CoCl2 (R-3m): calculated and measured properties

Volume: calculated: PBE 24.28 Å³/atom | measured: 21.09 Å³/atom (diffraction)
Formation energy: calculated: PBE -0.614 eV/atom | measured: -313 kJ/mol, or -1.08 eV/atom (formation enthalpy, CdCl2 type)
Band gap: calculated: PBE 0.39 eV | measured: 3.35 eV (optical gap, single crystal, charge-transfer absorption edge)
Cohesive energy: calculated: PBE 3.24 eV/atom | measured: 3.42 eV per atom (heats of formation); 3.47 eV per atom
Density: calculated: PBE 2.96 g/cm³ | measured: 3.37 g/cm³ (298 K); 3.36 g/cm³ (hexagonal, 298 K); 3.367 g/cm³ (C19); 3.4 g/cm³ (298 K)